[PBEsol] InGaAlP3 (Imm2), (010) surface, 4.0 Å film: E_vac − E_CBM = 3.9 eV
[PBE] rhombohedral Ga2SeTe (R3m), free-standing 2D crystal, 1 ML (remark: doubtful): E_vac − E_CBM = 3.8 eV
[PBEsol] Ge2Si3 (C2/m), (001) surface, 10.6 Å film, hydrogen-capped: E_vac − E_CBM = 3.7 eV
[PBE] beta-NOTa, (001)-oriented surface, film thickness 10.3 Å: E_vac − E_CBM = 5.1 eV
[LDA] hexagonal MgSe2Zn (P63mc), (10-10)-oriented surface, film thickness 10.8 Å: E_vac − E_CBM = 4.8 eV
[PBE+D4] 2H delafossite copper indium oxide, (11-20)-oriented surface, film thickness 5.0 Å: E_vac − E_CBM = 4.3 eV
[HSE06] InAl2PAs2 (Imm2), (100) surface, 4.1 Å film: E_vac − E_CBM = 3.4 eV
[PW91] monoclinic Ge2SSe3Sn2 (Pm), free-standing 2D crystal, 1 ML (remark: doubtful): E_vac − E_CBM = 3.3 eV
[PBEsol] rhombohedral Hg4Te5Zn (R3m), (11-20)-oriented surface, film thickness 4.5 Å: E_vac − E_CBM = 3.6 eV
[SCAN] rock-salt PbSe (Fm-3m), (110) surface, 15.4 Å film: E_vac − E_CBM = 4.3 eV; vs lab value: PbSe (Fm-3m): electron affinity 4.2 eV
[HSE03] rhombohedral AlAs2In4P3 (R3m), (11-20)-oriented surface, film thickness 4.2 Å: E_vac − E_CBM = 3.5 eV
[PBE+D3] tetragonal lithium aluminum oxide (P41212), (001)-oriented surface, film thickness 9.4 Å: E_vac − E_CBM = 2.6 eV
[HSE06] rhombohedral Al3AsGaP3 (R3m), (11-20)-oriented surface, film thickness 5.8 Å (remark: doubtful: the step to a band edge, which was taken from another method's bands, may not hold here): E_vac − E_CBM = 4.9 eV
[optB88-vdW] SiGeO4 (Cmmm), (100) surface, 9.2 Å film: E_vac − E_CBM = 5.9 eV
[r2SCAN+rVV10] rhombohedral GeS2Sb2Te2 (R3m), free-standing 2D crystal, 2 ML (remark: doubtful): E_vac − E_CBM = 5.7 eV
[PBEsol] rock-salt strontium telluride, (110)-oriented surface, film thickness 11.7 Å: E_vac − E_CBM = 2.7 eV; vs lab value: SrTe (Fm-3m): electron affinity 2.4 eV (temperature dependence of conductivity and thermionic emission)
[r2SCAN] orthorhombic Ge2N2O (Cmc21), (110)-oriented surface, film thickness 19.7 Å: E_vac − E_CBM = 4.2 eV
[HSE06@PBE] rock-salt barium selenide (Fm-3m), (001)-oriented surface, film thickness 9.8 Å: E_vac − E_CBM = 2.1 eV; vs lab value: BaSe (cubic, Fm-3m): electron affinity 0.95 eV (298 K)
[PBE] germanium selenide, free-standing 2D crystal: E_vac − E_CBM = 3.4 eV
[HSE06] NaBiS2 (R-3m), (11-20) surface, 8.1 Å film: E_vac − E_CBM = 2.7 eV
[LDA] trigonal As2BaSrZn (P3m1), (11-20)-oriented surface, film thickness 8.7 Å: E_vac − E_CBM = 2.7 eV
[TPSS] Mg2ZnO3 (P-3m1), (10-10) surface, 10.4 Å film: E_vac − E_CBM = 3.7 eV
[PBEsol] orthorhombic O8Si3Zr (Cmmm), (010)-oriented surface, film thickness 9.5 Å: E_vac − E_CBM = 4.4 eV
[r2SCAN] pyrite-type osmium disulfide (Pa-3), (001)-oriented surface, film thickness 8.4 Å: E_vac − E_CBM = 4.2 eV
[HSE06] monoclinic Ge3Si2Sn (Cm), (010)-oriented surface, H-terminated 6.1 Å slab: E_vac − E_CBM = 3.0 eV
[PBEsol] tetragonal LiRbS (P4/nmm), (100)-oriented surface, film thickness 8.7 Å: E_vac − E_CBM = 1.5 eV
[PBEsol+D3(BJ)] antimony sulfide, free-standing 2D crystal: E_vac − E_CBM = 4.7 eV
[HSE06+D3(BJ)] B4 magnesium oxide, (11-20)-oriented surface, film thickness 8.3 Å: E_vac − E_CBM = 2.2 eV; vs lab value: MgO (Fm-3m): electron affinity 1 eV
[SCAN] SnC, sheet: E_vac − E_CBM = 3.5 eV
[r2SCAN+D4] 3R-indium monoselenide, free-standing 2D crystal, 3 ML: E_vac − E_CBM = 4.6 eV; vs lab value: InSe (layered, R3m): electron affinity 4.45 eV (few layers)
[PBE] rhombohedral Al4C3 (R-3m), (11-20) surface, 8.4 Å film: E_vac − E_CBM = 3.8 eV
[PBEsol] CuPt-ordered GaInSb2, (11-20)-oriented surface, film thickness 9.1 Å: E_vac − E_CBM = 4.0 eV